Relaxed structures from a DFT study of Ti on C's site in Si2CN4 (Aea2)

They can include metastable forms and reference structures, such as a clean host or a free molecule. Learned potentials proposed many of the starting structures, and made any amorphous part.

A periodic cell (C11N48Si24Ti, charge -3, atomic moments summing to 0.7 μB), relaxed in r2SCAN with forces of up to 0.18 eV/Å left:
84
Lattice="10.9346 0 0 5.4673 -6.963 -7.2743 5.4673 6.963 -7.2743" pbc="T T T"
C 16.385 0.037 -14.293
N 13.804 -1.136 -11.834
C 13.683 0.066 -11.844
N 18.929 1.178 -11.792
N 13.59 1.269 -11.772
C 19.09 -0.02 -11.673
N 19.225 -1.203 -11.488
Si 7.716 -4.016 -9.756
Si 13.123 -4.299 -9.69
Si 10.437 -2.792 -9.697
Si 15.865 -2.847 -9.665
Si 16.941 2.811 -9.655
Si 11.439 2.877 -9.711
Si 8.722 4.221 -9.706
Si 14.203 4.264 -9.594
N 10.856 -1.148 -9.46
C 10.895 0.057 -9.534
N 10.926 1.266 -9.548
N 16.038 -1.17 -9.382
C 16.399 -0.02 -9.425
N 16.753 1.137 -9.411
N 11.641 -3.743 -8.911
N 17.16 -3.702 -8.95
N 14.377 -3.33 -8.936
N 8.926 -3.099 -8.918
N 7.522 3.245 -8.937
N 12.945 3.193 -8.938
N 15.683 3.658 -8.876
N 10.235 3.863 -8.943
N 12.89 0.87 -7.393
Si 6.031 -4.29 -7.285
Si 11.449 -4.115 -7.253
Si 14.223 -2.953 -7.273
Si 13.014 2.577 -7.307
Si 7.697 2.882 -7.263
Si 10.411 4.183 -7.258
Si 8.741 -2.776 -7.245
C 13.379 -0.22 -7.214
N 5.723 -5.883 -7.143
N 8.204 1.271 -7.063
Si 15.679 3.859 -7.147
N 10.959 -5.721 -6.984
N 13.833 -1.318 -7.006
N 8.389 -1.132 -6.976
C 8.29 0.068 -7.045
N 10.852 5.795 -6.976
N 12.972 -3.857 -6.489
N 7.543 -3.739 -6.495
N 15.738 -3.227 -6.529
N 10.266 -3.11 -6.479
N 6.198 3.141 -6.507
N 11.571 3.156 -6.524
N 8.883 3.885 -6.507
N 14.352 3.018 -6.415
N 15.273 5.27 -6.27
Si 14.363 4.278 -5.044
Si 4.93 -2.828 -4.879
Si 13.124 -4.175 -4.806
Si 7.697 -4.071 -4.82
Si 10.406 -2.756 -4.793
Si 6.023 2.812 -4.824
Si 11.516 2.901 -4.818
Si 8.719 4.189 -4.812
N 5.639 1.173 -4.679
N 5.26 -1.201 -4.585
N 10.865 -1.141 -4.566
C 5.46 -0.012 -4.648
C 10.992 0.062 -4.562
N 11.146 1.256 -4.512
N 11.606 -3.769 -4.058
N 6.166 -3.735 -4.097
N 3.415 -3.176 -4.095
N 7.532 3.184 -4.081
N 13.012 3.312 -4.134
N 10.252 3.845 -4.091
N 8.881 -3.062 -4.044
N 4.801 3.727 -4.048
N 7.733 0.995 -2.404
C 2.777 0.098 -2.259
N 2.689 1.297 -2.281
N 2.886 -1.11 -2.203
N 8.711 -1.099 -1.827
C 8.476 0.222 -1.656
Ti 9.969 -0.24 -0.275

A periodic cell (C11N48Si24Ti, charge -4), relaxed in r2SCAN with forces of up to 0.18 eV/Å left:
84
Lattice="10.9346 0 0 5.4673 -6.963 -7.2743 5.4673 6.963 -7.2743" pbc="T T T"
C 16.411 0.009 -14.318
Ti 20.607 0.062 -14.278
C 19.403 -0.043 -12.391
C 13.679 0.023 -11.888
N 13.509 1.217 -11.865
N 13.879 -1.167 -11.833
N 19.237 -1.213 -11.767
N 18.959 1.059 -11.782
Si 13.178 -4.309 -9.674
Si 7.684 -4.119 -9.681
Si 10.444 -2.832 -9.707
Si 15.872 -2.834 -9.685
Si 11.485 2.841 -9.704
Si 16.965 2.779 -9.693
Si 8.737 4.137 -9.703
Si 14.217 4.229 -9.628
N 16.094 -1.177 -9.469
C 10.932 0.007 -9.504
N 11.083 1.204 -9.491
N 10.799 -1.19 -9.436
C 16.422 -0.02 -9.446
N 16.712 1.142 -9.339
N 11.662 -3.773 -8.936
N 17.145 -3.685 -8.92
N 8.943 -3.206 -8.923
N 14.386 -3.248 -8.939
N 12.991 3.145 -8.948
N 7.536 3.189 -8.932
N 15.723 3.664 -8.946
N 10.252 3.781 -8.932
Si 11.523 -4.141 -7.269
Si 8.785 -2.824 -7.256
Si 14.207 -2.829 -7.279
Si 7.695 2.822 -7.263
Si 13.15 2.801 -7.273
Si 10.415 4.149 -7.26
Si 15.921 4.134 -7.264
Si 5.942 -4.057 -7.217
N 13.553 -1.26 -7.153
C 13.499 -0.057 -7.115
C 8.335 0.022 -7.074
N 8.246 1.223 -7.061
N 11.055 -5.756 -7.014
N 8.451 -1.177 -7.029
N 13.397 1.14 -7.027
N 5.424 5.665 -6.956
N 10.786 5.777 -7.015
N 5.272 -5.47 -6.839
N 13.038 -3.841 -6.515
N 7.53 -3.714 -6.508
N 10.299 -3.179 -6.498
N 15.767 -2.826 -6.53
N 6.177 3.025 -6.529
N 11.629 3.181 -6.511
N 14.397 3.644 -6.504
N 8.897 3.814 -6.505
Si 14.22 4.202 -4.862
Si 13.205 -4.329 -4.834
Si 7.679 -4.096 -4.842
Si 10.443 -2.86 -4.803
Si 4.918 -2.754 -4.819
Si 6.028 2.803 -4.843
Si 11.504 2.817 -4.83
Si 8.736 4.148 -4.82
N 10.855 -1.221 -4.566
C 10.968 -0.021 -4.601
N 5.614 1.184 -4.586
N 11.096 1.18 -4.605
C 5.437 0.005 -4.463
N 5.22 -1.172 -4.289
N 11.66 -3.846 -4.098
N 6.166 -3.728 -4.097
N 3.42 -3.208 -4.093
N 8.912 -3.16 -4.074
N 13.019 3.133 -4.092
N 7.537 3.171 -4.08
N 4.807 3.75 -4.087
N 10.265 3.77 -4.093
N 7.902 1.029 -2.303
N 2.906 -1.192 -2.153
C 2.722 0.001 -2.161
N 2.557 1.195 -2.137
N 8.365 -1.202 -1.982
C 8.52 0.069 -1.625

A periodic cell (C11N48Si24Ti, charge -4), relaxed in r2SCAN with forces of up to 0.25 eV/Å left:
84
Lattice="10.9346 0 0 5.4673 -6.963 -7.2743 5.4673 6.963 -7.2743" pbc="T T T"
C 15.714 0.088 -13.634
C 14.492 0.119 -12.499
N 19.585 -1.045 -12.437
C 19.2 0.061 -12.059
N 14.068 1.309 -12.125
N 14.045 -1.022 -12.016
N 18.862 1.165 -11.727
Si 13.139 -4.301 -9.72
Si 7.669 -4.053 -9.712
Si 15.825 -2.873 -9.681
Si 10.455 -2.845 -9.676
Si 16.937 2.779 -9.733
Si 11.467 2.877 -9.716
Si 8.73 4.179 -9.706
Si 14.227 4.286 -9.64
N 10.807 -1.18 -9.459
C 16.43 -0.056 -9.505
C 10.958 0.022 -9.479
N 16.771 1.1 -9.546
N 16.131 -1.219 -9.401
N 11.083 1.225 -9.432
N 7.509 3.202 -8.973
N 12.956 3.267 -8.959
N 15.668 3.565 -8.964
N 11.602 -3.874 -8.911
N 17.101 -3.765 -8.944
N 14.334 -3.269 -8.925
N 8.904 -3.13 -8.945
N 10.244 3.861 -8.943
Si 14.163 -2.866 -7.269
Si 8.713 -2.823 -7.252
Si 7.705 2.776 -7.3
Si 13.092 2.822 -7.312
Si 15.961 3.995 -7.308
Si 11.368 -4.29 -7.197
Si 5.919 -4.182 -7.236
N 13.303 1.134 -7.188
N 8.29 1.182 -7.249
Si 10.357 4.308 -7.228
Ti 15.218 6.789 -7.182
N 13.616 -1.256 -7.053
C 13.478 -0.058 -7.142
C 8.262 -0.015 -7.14
N 8.245 -1.212 -6.998
N 5.57 5.504 -7.032
N 5.248 -5.635 -6.911
N 10.592 5.883 -6.851
N 10.827 -5.745 -6.707
N 6.164 2.876 -6.55
N 12.968 -3.874 -6.513
N 7.481 -3.772 -6.549
N 10.264 -3.046 -6.537
N 15.723 -2.98 -6.538
N 11.62 3.283 -6.532
N 14.412 3.568 -6.53
N 8.866 3.733 -6.529
Si 7.809 -4.224 -4.886
Si 11.483 2.934 -4.86
Si 14.284 4.164 -4.949
Si 8.727 4.301 -4.887
Si 13.111 -4.128 -4.839
Si 4.982 -2.815 -4.85
Si 10.369 -2.737 -4.846
Si 6.044 2.799 -4.84
N 10.807 -1.103 -4.585
C 11.043 0.079 -4.622
N 11.329 1.254 -4.623
C 5.478 -0.002 -4.474
N 5.59 1.197 -4.463
N 5.327 -1.202 -4.425
N 6.198 -3.831 -4.132
N 11.614 -3.714 -4.104
N 3.441 -3.203 -4.105
N 8.85 -3.01 -4.084
N 7.508 3.282 -4.088
N 12.979 3.417 -4.093
N 4.798 3.793 -4.1
N 10.215 3.762 -4.081
N 7.968 1.007 -2.507
N 2.855 -1.14 -2.276
C 2.738 0.061 -2.31
N 2.629 1.264 -2.348
N 8.732 -1.116 -1.688
C 8.543 0.22 -1.619

A periodic cell (C11N48Si24Ti, charge -2), relaxed in r2SCAN with forces of up to 0.34 eV/Å left:
84
Lattice="10.9346 0 0 5.4673 -6.963 -7.2743 5.4673 6.963 -7.2743" pbc="T T T"
C 16.37 0.051 -14.282
N 13.768 -1.172 -11.828
C 13.665 0.031 -11.826
N 18.908 1.198 -11.806
C 19.08 0.001 -11.725
N 13.573 1.234 -11.747
N 19.219 -1.185 -11.571
Si 7.72 -4.018 -9.758
Si 10.425 -2.759 -9.7
Si 15.875 -2.828 -9.668
Si 16.959 2.831 -9.656
Si 11.448 2.897 -9.703
Si 8.729 4.222 -9.701
Si 13.114 -4.257 -9.647
Si 14.214 4.252 -9.619
N 10.817 -1.114 -9.453
C 10.882 0.088 -9.509
N 10.934 1.296 -9.506
N 16.077 -1.155 -9.401
C 16.374 0.011 -9.425
N 16.653 1.188 -9.386
N 17.158 -3.708 -8.956
N 11.629 -3.702 -8.909
N 14.385 -3.296 -8.929
N 8.922 -3.099 -8.922
N 7.543 3.224 -8.931
N 12.965 3.219 -8.929
N 15.736 3.764 -8.878
N 10.253 3.901 -8.942
N 12.936 0.882 -7.393
N 5.646 -5.928 -7.284
Si 6.024 -4.315 -7.312
Si 11.441 -4.098 -7.255
Si 14.235 -2.932 -7.261
Si 13.022 2.585 -7.302
Si 7.711 2.844 -7.258
Si 8.713 -2.804 -7.245
C 13.438 -0.199 -7.195
Si 10.41 4.194 -7.249
N 8.195 1.229 -7.061
Si 15.702 3.807 -7.143
N 10.957 -5.708 -6.997
N 13.911 -1.288 -6.971
C 8.243 0.023 -7.029
N 8.295 -1.18 -6.944
N 10.83 5.809 -6.943
N 7.542 -3.827 -6.505
N 12.968 -3.83 -6.495
N 15.74 -3.289 -6.523
N 10.248 -3.105 -6.485
N 6.208 3.113 -6.489
N 11.586 3.17 -6.526
N 8.885 3.857 -6.5
N 14.357 3.046 -6.408
N 15.287 5.275 -6.352
Si 14.361 4.282 -5.033
Si 4.941 -2.842 -4.882
Si 7.698 -4.11 -4.815
Si 13.124 -4.147 -4.812
Si 10.406 -2.749 -4.807
Si 6.036 2.793 -4.797
Si 11.524 2.905 -4.821
Si 8.725 4.163 -4.805
N 5.279 -1.213 -4.617
N 10.841 -1.134 -4.555
C 5.459 -0.02 -4.634
C 10.989 0.067 -4.565
N 5.621 1.169 -4.611
N 11.156 1.259 -4.515
N 6.173 -3.746 -4.095
N 11.613 -3.742 -4.055
N 3.426 -3.17 -4.091
N 7.553 3.143 -4.058
N 13.022 3.313 -4.133
N 4.824 3.767 -4.065
N 10.262 3.843 -4.088
N 8.891 -3.092 -4.05
C 2.755 0.091 -2.255
N 2.681 1.29 -2.276
N 2.818 -1.123 -2.188
N 7.707 1.045 -2.224
N 8.745 -1.078 -1.929
C 8.473 0.198 -1.632
Ti 10.086 -0.387 -0.441

A periodic cell (C11N48Si24Ti), relaxed in r2SCAN with forces of up to 0.22 eV/Å left:
84
Lattice="10.9346 0 0 5.4673 -6.963 -7.2743 5.4673 6.963 -7.2743" pbc="T T T"
C 16.293 0.071 -14.304
Ti 11.095 -0.404 -13.005
N 19.941 -1.004 -12.163
N 13.351 -1.13 -12.05
C 19.313 0.062 -12.046
C 13.565 0.077 -11.889
N 18.763 1.113 -11.9
N 13.662 1.262 -11.701
N 15.645 -3.009 -11.376
Si 13.137 -4.165 -9.69
Si 7.65 -4.099 -9.727
Si 10.406 -2.848 -9.724
Si 16.918 2.784 -9.742
Si 11.423 2.85 -9.702
Si 14.186 4.13 -9.675
Si 8.681 4.155 -9.726
Si 15.869 -2.837 -9.649
N 10.805 -1.196 -9.592
N 16.685 1.118 -9.592
C 16.484 -0.059 -9.463
C 10.904 0.009 -9.535
N 11.006 1.21 -9.49
N 16.307 -1.243 -9.292
N 8.885 -3.153 -8.957
N 14.332 -3.167 -8.95
N 7.474 3.189 -8.96
N 15.648 3.597 -8.96
N 10.2 3.825 -8.957
N 17.06 -3.893 -8.931
N 11.617 -3.784 -8.947
N 12.931 3.173 -8.949
Si 11.433 -4.097 -7.266
Si 8.718 -2.788 -7.278
Si 14.199 -2.821 -7.272
Si 7.68 2.772 -7.297
Si 13.066 2.806 -7.274
Si 15.909 3.957 -7.291
Si 10.336 4.204 -7.284
Si 5.987 -4.281 -7.195
C 8.291 0.017 -7.101
N 8.341 1.223 -7.138
N 5.563 5.474 -7.068
N 10.961 -5.695 -6.98
N 8.26 -1.185 -7.015
N 13.767 -1.21 -6.998
C 13.554 -0.024 -7.031
N 13.32 1.159 -7.007
N 10.675 5.838 -7.004
N 15.715 -3.164 -6.553
N 5.685 -5.756 -6.478
N 7.546 -3.787 -6.529
N 12.972 -3.806 -6.54
N 10.261 -3.058 -6.534
N 6.128 2.851 -6.542
N 11.571 3.267 -6.526
N 14.348 3.686 -6.543
N 8.819 3.839 -6.531
Si 13.078 -4.145 -4.871
Si 4.908 -2.869 -4.875
Si 8.63 4.212 -4.866
Si 14.274 4.176 -4.915
Si 7.687 -4.084 -4.849
Si 10.39 -2.694 -4.849
Si 6.016 2.681 -4.836
Si 11.422 2.982 -4.841
N 5.158 -1.229 -4.579
N 10.759 -1.053 -4.598
C 10.936 0.144 -4.584
C 5.455 -0.069 -4.503
N 11.12 1.339 -4.518
N 5.746 1.094 -4.351
N 6.167 -3.756 -4.092
N 11.594 -3.716 -4.122
N 3.412 -3.285 -4.104
N 8.872 -3.073 -4.106
N 7.506 3.168 -4.095
N 12.931 3.451 -4.092
N 4.794 3.7 -4.122
C 2.738 0.035 -2.369
N 2.664 1.24 -2.433
N 2.839 -1.167 -2.293
N 8.397 -1.207 -2.053
C 8.235 -0.013 -2.123
N 8.067 1.183 -2.135

A periodic cell (C11N48Si24Ti, charge -4), relaxed in r2SCAN with forces of up to 0.13 eV/Å left:
84
Lattice="10.9346 0 0 5.4673 -6.963 -7.2743 5.4673 6.963 -7.2743" pbc="T T T"
C 16.384 -0.032 -14.392
Ti 10.615 -0.022 -12.644
C 19.524 0.222 -12.193
N 19.669 -1.073 -11.934
N 18.519 0.99 -11.852
N 14.002 -1.149 -11.768
C 13.841 0.052 -11.833
N 13.764 1.253 -11.829
C 11.047 -0.123 -10.345
Si 10.462 -2.76 -9.77
N 11.123 1.075 -9.759
Si 11.412 2.687 -9.771
Si 13.129 -4.151 -9.717
Si 7.69 -4.134 -9.677
Si 15.887 -2.878 -9.653
Si 16.834 2.822 -9.674
Si 8.683 4.066 -9.719
Si 14.106 4.087 -9.743
N 10.949 -1.204 -9.573
N 16.319 -1.242 -9.424
C 16.394 -0.031 -9.439
N 16.457 1.173 -9.363
N 11.615 -3.838 -8.971
N 8.924 -3.154 -8.979
N 17.07 -3.902 -8.893
N 14.34 -3.184 -8.946
N 12.91 3.129 -8.942
N 7.431 3.18 -8.939
N 10.173 3.665 -8.945
N 15.632 3.813 -8.939
Si 11.449 -4.166 -7.299
Si 14.133 -2.834 -7.268
Si 8.833 -2.696 -7.331
Si 13.093 2.804 -7.275
Si 7.623 2.874 -7.26
Si 10.373 4.099 -7.302
N 8.689 -1.021 -7.191
Si 15.832 4.252 -7.227
N 10.984 -5.793 -7.089
Si 6.047 -4.096 -7.128
C 8.41 0.139 -7.108
N 10.837 5.725 -7.122
N 13.609 -1.236 -7.048
C 13.533 -0.032 -7.049
N 13.465 1.169 -6.97
N 8.16 1.308 -6.951
N 5.344 5.764 -6.772
N 7.544 -3.438 -6.559
N 15.67 -3.047 -6.556
N 6.086 3.077 -6.555
N 12.963 -3.871 -6.532
N 10.279 -3.177 -6.525
N 11.565 3.139 -6.503
N 14.286 3.765 -6.524
N 8.842 3.879 -6.52
N 6.094 -5.369 -6.036
Si 7.425 -4.275 -5.031
Si 5.991 2.775 -4.875
Si 14.22 4.24 -4.858
Si 13.038 -4.312 -4.838
Si 10.303 -2.869 -4.825
Si 4.837 -2.808 -4.843
Si 11.477 2.809 -4.819
Si 8.736 4.181 -4.826
N 10.661 -1.198 -4.588
N 4.906 -1.112 -4.582
C 5.389 -0.007 -4.597
C 10.925 -0.024 -4.598
N 5.867 1.102 -4.557
N 11.197 1.156 -4.547
N 11.553 -3.783 -4.073
N 3.348 -3.306 -4.107
N 8.794 -3.217 -4.13
N 7.496 3.223 -4.113
N 12.953 3.265 -4.065
N 4.732 3.616 -4.112
N 10.226 3.723 -4.063
N 6.155 -3.534 -4.048
N 2.887 -1.23 -2.222
N 8.216 -1.224 -2.205
C 2.755 -0.028 -2.245
C 8.168 -0.022 -2.241
N 2.649 1.178 -2.242
N 8.116 1.19 -2.234

A periodic cell (C11N48Si24Ti, charge -3, atomic moments summing to 0.7 μB), relaxed in r2SCAN with forces of up to 0.14 eV/Å left:
84
Lattice="10.9346 0 0 5.4673 -6.963 -7.2743 5.4673 6.963 -7.2743" pbc="T T T"
C 16.372 -0.014 -14.322
Ti 10.561 0.018 -13.213
C 19.626 0.303 -12.291
N 19.908 -0.995 -12.077
N 18.621 0.986 -11.785
N 13.92 -1.199 -11.714
C 13.761 0.003 -11.697
N 13.642 1.199 -11.587
Si 14.106 4.017 -9.781
Si 13.119 -4.225 -9.714
Si 7.695 -4.092 -9.697
Si 15.871 -2.918 -9.659
Si 10.431 -2.85 -9.731
Si 11.386 2.812 -9.708
Si 16.856 2.756 -9.697
Si 8.655 4.135 -9.723
N 10.962 -1.248 -9.514
C 10.948 -0.039 -9.541
N 10.954 1.168 -9.504
N 16.277 -1.288 -9.418
C 16.435 -0.087 -9.427
N 16.592 1.105 -9.346
N 11.61 -3.851 -8.953
N 8.906 -3.101 -8.957
N 15.585 3.643 -8.984
N 17.088 -3.899 -8.906
N 14.334 -3.26 -8.948
N 12.89 3.109 -8.935
N 7.427 3.218 -8.944
N 10.16 3.762 -8.928
Si 11.435 -4.166 -7.267
Si 14.141 -2.887 -7.272
Si 8.823 -2.62 -7.3
N 8.824 -0.921 -7.268
Si 13.103 2.796 -7.26
Si 7.6 2.93 -7.263
Si 10.373 4.136 -7.262
Si 15.8 4.252 -7.347
N 16.184 5.837 -7.34
Si 6.106 -4.065 -7.154
N 13.662 -1.26 -7.089
C 13.562 -0.056 -7.071
C 8.414 0.199 -7.122
N 10.927 -5.772 -7.031
N 13.449 1.144 -7.002
N 10.867 5.741 -7.03
N 8.05 1.332 -6.927
N 12.954 -3.885 -6.521
N 7.514 -3.284 -6.511
N 10.282 -3.13 -6.531
N 15.663 -3.134 -6.544
N 11.561 3.122 -6.512
N 6.082 3.2 -6.544
N 14.3 3.762 -6.527
N 8.841 3.89 -6.506
N 6.338 -5.397 -6.154
Si 7.439 -4.333 -5.057
Si 5.971 2.799 -4.891
Si 14.248 4.302 -4.88
Si 13.052 -4.327 -4.826
Si 10.307 -2.873 -4.819
Si 4.837 -2.849 -4.844
Si 11.494 2.805 -4.82
Si 8.719 4.147 -4.806
N 5.713 1.137 -4.655
N 5.043 -1.177 -4.577
C 5.383 -0.022 -4.643
C 10.969 -0.036 -4.563
N 10.67 -1.205 -4.541
N 11.284 1.137 -4.538
N 8.784 -3.267 -4.167
N 11.546 -3.828 -4.092
N 6.098 -3.699 -4.053
N 3.333 -3.266 -4.102
N 7.486 3.16 -4.109
N 12.959 3.348 -4.077
N 4.75 3.674 -4.085
N 10.216 3.684 -4.067
N 8.21 -1.299 -2.259
C 8.131 -0.101 -2.257
C 2.78 0.036 -2.276
N 2.725 1.245 -2.297
N 2.881 -1.167 -2.237
N 8.024 1.108 -2.222

A periodic cell (C23N96Si48Ti), relaxed in r2SCAN with forces of up to 0.10 eV/Å left:
168
Lattice="0 -13.9259 0 0 0 -14.5487 10.9346 -6.963 -7.2743" pbc="T T T"
N 10.263 -17.03 -21.089
N 8.733 -7.994 -19.746
Si 8.838 -9.759 -19.506
Si 7.634 -18.055 -19.372
Si 10.396 -16.754 -19.414
C 8.298 -6.901 -19.349
N 10.722 -15.139 -19.058
C 10.926 -13.959 -18.98
N 7.906 -5.815 -19.04
N 8.88 -17.127 -18.65
N 7.528 -10.5 -18.66
N 10.295 -10.153 -18.679
Si 8.725 -16.68 -16.989
Si 7.699 -10.997 -17.006
Si 4.916 -9.756 -16.962
Si 10.44 -9.751 -17.004
Si 5.992 -4.101 -16.956
N 8.084 -12.641 -16.867
C 10.924 -20.837 -16.76
N 8.347 -15.041 -16.782
C 8.215 -13.841 -16.845
N 10.775 -8.106 -16.826
N 5.233 -8.114 -16.693
C 5.442 -6.926 -16.728
N 5.658 -5.739 -16.713
N 7.51 -17.641 -16.224
N 10.235 -17.034 -16.228
N 6.184 -10.684 -16.233
N 3.413 -10.182 -16.233
N 8.927 -10.076 -16.227
N 4.774 -3.145 -16.216
Si 7.676 -17.999 -14.55
Si 10.396 -16.669 -14.552
Si 0.423 -11.25 -14.557
Si 6.03 -11.084 -14.561
Si 8.757 -9.71 -14.55
Si 2.286 -4.299 -14.551
Si 4.911 -16.72 -14.539
Si 3.199 -9.894 -14.548
N 2.887 -5.877 -14.386
N 10.779 -15.047 -14.294
C 5.489 -13.911 -14.32
N 5.751 -12.733 -14.334
N 8.395 -8.08 -14.303
C 2.816 -7.083 -14.339
C 8.235 -6.885 -14.323
N 8.082 -5.69 -14.284
N 0.22 -1.557 -14.349
N 5.241 -15.09 -14.248
N 2.762 -8.285 -14.234
N 6.157 -17.668 -13.807
N 8.88 -17.016 -13.797
N 2.003 -10.912 -13.822
N 7.532 -10.667 -13.794
N 4.751 -10.188 -13.82
N 10.261 -10.073 -13.781
N 0.734 -4.194 -13.785
N 3.414 -3.226 -13.792
Si 4.902 -9.782 -12.157
Si 8.725 -16.677 -12.114
Si 2.169 -11.171 -12.131
Si 7.695 -11.017 -12.111
Si 10.442 -9.735 -12.098
Si 0.575 -4.262 -12.075
Si 5.996 -4.131 -12.143
Si 3.26 -2.839 -12.126
C 8.235 -13.841 -11.867
N 5.254 -8.143 -11.918
C 5.448 -6.952 -11.934
N 5.642 -5.763 -11.891
N 2.885 -15.152 -11.835
N 8.348 -15.044 -11.844
C 2.703 -13.963 -11.838
N 2.536 -12.771 -11.751
N 8.128 -12.636 -11.832
N 10.887 -8.134 -11.807
N 0.185 -5.815 -11.539
N 7.51 -17.683 -11.387
N 10.234 -17.076 -11.373
N 0.666 -10.763 -11.378
N 6.159 -10.696 -11.393
N 3.397 -10.169 -11.401
N 2.079 -3.827 -11.354
N 4.788 -3.172 -11.379
N 8.893 -10.001 -11.342
Si 7.636 -18.099 -9.729
Si 10.388 -16.817 -9.675
Si 4.954 -16.714 -9.713
Si 0.507 -11.066 -9.694
Si 6 -11.061 -9.725
Si 3.247 -9.767 -9.734
Si 2.233 -4.127 -9.669
Si 8.834 -9.797 -9.628
N 7.903 -5.89 -9.614
N 5.363 -15.094 -9.457
C 5.515 -13.897 -9.493
N 5.678 -12.702 -9.472
N 2.899 -8.128 -9.503
N 0.122 -12.681 -9.363
C 8.326 -6.983 -9.383
C 2.756 -6.932 -9.446
N 10.623 -15.184 -9.328
N 2.621 -5.738 -9.325
N 2.026 -10.701 -8.955
N 7.495 -10.647 -8.956
N 10.266 -10.434 -8.953
N 4.76 -10.129 -8.97
N 8.796 -8.086 -9.036
N 6.149 -17.718 -8.946
N 8.884 -17.248 -8.934
N 0.715 -3.725 -8.941
N 3.444 -3.124 -8.95
Si 8.73 -16.802 -7.272
Si 7.661 -11.149 -7.311
Si 2.19 -11.049 -7.28
Si 10.563 -10.061 -7.281
Si 4.937 -9.766 -7.296
Si 0.546 -4.074 -7.265
Si 5.979 -4.125 -7.261
Si 3.289 -2.75 -7.279
C 8.089 -14.001 -7.155
N 7.929 -12.806 -7.179
N 10.587 -19.678 -7.092
N 8.218 -15.198 -7.091
Ti 9.846 -7.359 -7.095
C 5.438 -6.94 -7.053
N 2.923 -15.052 -7.02
C 2.741 -13.861 -7.044
N 2.561 -12.671 -7.007
N 5.343 -8.142 -7.045
C 0.007 -6.889 -7.038
N 0.17 -5.696 -6.995
N 5.556 -5.741 -7.004
N 8.964 -10.314 -6.564
N 7.514 -17.784 -6.51
N 0.676 -10.682 -6.533
N 6.17 -10.716 -6.539
N 3.426 -10.098 -6.534
N 2.068 -3.713 -6.537
N 4.802 -3.108 -6.517
Si 0.52 -11.064 -4.863
Si 3.258 -9.75 -4.853
Si 2.24 -4.106 -4.875
Si 4.934 -16.662 -4.836
Si 6.035 -11.013 -4.85
N 2.681 -5.722 -4.658
N 5.296 -15.026 -4.583
C 0.048 -13.895 -4.608
C 5.543 -13.844 -4.593
N 0.145 -12.695 -4.623
N 2.877 -8.125 -4.586
C 2.773 -6.924 -4.648
N 5.808 -12.665 -4.547
N 6.138 -17.654 -4.085
N 2.039 -10.722 -4.116
N 4.775 -10.103 -4.102
N 0.709 -3.807 -4.126
N 3.422 -3.12 -4.097
Si 0.607 -4.28 -2.474
Si 2.189 -11.135 -2.444
Si 3.245 -2.822 -2.403
N 0.421 -5.945 -2.332
C 2.703 -13.954 -2.197
N 2.591 -12.756 -2.246
C 0.05 -7.083 -2.217
N 2.835 -15.148 -2.111
N 0.686 -10.8 -1.687
N 2.082 -3.868 -1.672
